Calculated properties

| formula | space group | case | theory | remark | result | measured |
|---|---|---|---|---|---|---|
| Bi3SbSeTe5 | P1 | - | r2SCAN+rVV10 | - | theoretical widest gap near the Fermi level 0.494 eV; theoretical gap between filled and empty levels 0.494 eV | - |
| Ba2SrCaSn4O12 | I4/mmm, #139 | - | rigid-ion Morse (force field) | - | elastic Debye temperature 449.4 K | - |
| CaCl2 | Fm-3m | (111) surface, 7.6 Å film | PBE | - | surface energy 0.15 J/m² | - |
| Ta2O5 | Cmmm | (010) surface, 13.0 Å film | CHGNet 0.3.0 (machine-learned potential) | - | surface energy 0.49 J/m² | - |
| Ga2Al2P3As(010) | Cm, #8 | d_slab = 3.9 Å | r2SCAN | - | electron affinity 3.64 eV | - |
| MoRu(11-20) | P-6m2, #187 | d_slab = 6.8 Å | PBE | - | density of states within about 0.2 eV of the Fermi level 1.142 states/eV per atom | - |
| TaSiC2 | P6_3mc, #186 | - | r2SCAN | - | density of states within about 0.4 eV of the Fermi level 0.342 states/eV per atom | - |
| In2NAs(11-20) | R3m, #160 | d_slab = 5.8 Å | PBEsol | - | surface energy 0.55 J/m² | - |
| Re3MoO12 | P4/mmm | neutral Mo-on-Re antisite (site 2 of 2), 32-atom cell | r2SCAN+rVV10 | - | density of states within about 0.4 eV of the Fermi level 0.185 states/eV per atom | - |
| HfZr2N3 | I4/mmm, #139 | neutral H at an interstitial site, 30-site supercell | rev-vdW-DF2 | - | density of states within about 0.4 eV of the Fermi level 0.300 states/eV per atom | - |
| ZrWN2 | P-6m2 | (11-20) surface, 5.5 Å film | PBE | - | surface energy 0.74 J/m² | - |
| ZrTi5N6(100) | C2/m, #12 | d_slab = 19.2 Å | PBEsol | - | work function 3.05 eV | - |
| NbSi2 | - | (0001) film, about 9 Å thick | PBEsol | - | density of states within about 0.2 eV of the Fermi level 0.763 states/eV per atom | - |
| NbMoSe4 | P-6m2, #187 | - | GFN1-xTB (tight binding) | doubtful: it relaxed to a cell whose proportions differ from the given one's by over 8% | density of states within about 0.4 eV of the Fermi level 0.554 states/eV per atom | - |
| ordered SnS1.5Se0.5 | Cm, #8 | freestanding sheet, 3 layers thick | r2SCAN+D3(BJ)-ATM | doubtful | ionization potential 6.32 eV | - |
| TiNbSi2 | Immm | (010) surface, 4.5 Å film | PBE | - | mean distance to the nearest neighbour 2.592 Å; distance between the film's outermost nuclei 2.132 Å; shortest distance between two atoms 2.585 Å | - |
| Li2GeO3 | Cmc21 | (100) surface, 4.8 Å film | PBEsol | - | theoretical band gap 3.70 eV | bulk Li2GeO3 (Cmc21): optical gap 6.0 eV |
| ordered AlSe0.5S0.5(100) | Pmn2_1, #31 | d_slab = 9.4 Å | LDA | doubtful: it includes the strain energy of another functional's geometry | surface energy 0.72 J/m² | - |
| HgZnSSe | P3m1 | (11-20) surface, 6.0 Å film | PBE | doubtful: it includes the strain energy of another functional's geometry | surface energy 0.18 J/m² | - |
| InGaNAs(11-20) | R3m, #160 | d_slab = 3.8 Å | PBE | - | surface energy 0.43 J/m² | - |
| LiAl | I41/amd | Mg substituting for Li, under -0.75% of biaxial strain in the (001) plane, 1 in 16 | PET-OMat-S (machine-learned potential) | - | substitution energy 0.84 eV | - |
| cesium bismuth molybdate | P-3m1, #164 | - | PET-MAD-S 1.6 (machine-learned potential) | - | volume 21.9 Å³ per atom | - |
| YSc4N5 | Immm, #71 | neutral N vacancy (site 2 of 3), 30-site supercell, all Δμ = 0 relative to the elemental phases | LDA | doubtful: it includes the strain energy of another functional's geometry | defect formation energy 3.76 eV | - |
| InAl5N6 | P3m1, #156 | substitutional Zn on the Al site (site 1 of 5), on 1 of 20 sublattice sites | MACE-MPA-0 (machine-learned potential) | - | substitution energy 3.54 eV | - |
| Ta2F | Fmmm, #69 | substitutional S on the F site, on 1 of 12 sublattice sites | r2SCAN+D3(BJ)-ATM | doubtful: it includes the strain energy of another functional's geometry | substitution energy 1.86 eV | - |
| NaScHgCd | P4mm | (110) surface, 9.8 Å film | LDA | - | work function 3.63 eV | - |
| rhombohedral antimony triselenide | - | freestanding sheet, layer number N = 1 | r2SCAN+D3(BJ) | - | cleavage energy 0.33 J/m² | - |
| Al5PSbAs3 | P1, #1 | neutral Al vacancy (next to 2 As and 2 Sb), 30-site supercell | PBEsol | doubtful | net spin moment of the cell 0.082 μB; largest spin moment on one atom 0.010 μB | - |
| Ta6B4AlSi | C2/m | - | PET-MAD-S 1.6 (machine-learned potential) | - | bulk modulus 188 GPa | - |
| Mg5Cd2Se7 | Immm, #71 | - | LDA | - | energy of formation -0.99 eV per atom | - |
| wurtzite cadmium sulphide(11-20) | - | d_slab = 6.3 Å | revPBE | - | theoretical smallest direct gap 2.113 eV | bulk CdS (hexagonal, P63mc): band gap 2.42 eV |
| Ti2CTe2 | I4/mmm, #139 | - | r2SCAN+SOC | - | density of states within about 0.4 eV of the Fermi level 0.676 states/eV per atom | - |